Computed values

compound & space group & experiment & theory & bulk modulus [GPa] \\
\hline
Ba$_2$Ag$_6$SnPb & Amm2, No. 38 & - & PBEsol & 54 \\
CuAl$_2$ (copper dialuminide) & Immm, No. 71 & CuAl2 (I4/mcm): bulk modulus 117 GPa (powder, equation of state fit) & PBEsol & 106 \\
InBPAs & Pmm2 & - & PBEsol & 90 \\
RbPtH2 & Cmcm & - & PBEsol & 21 \\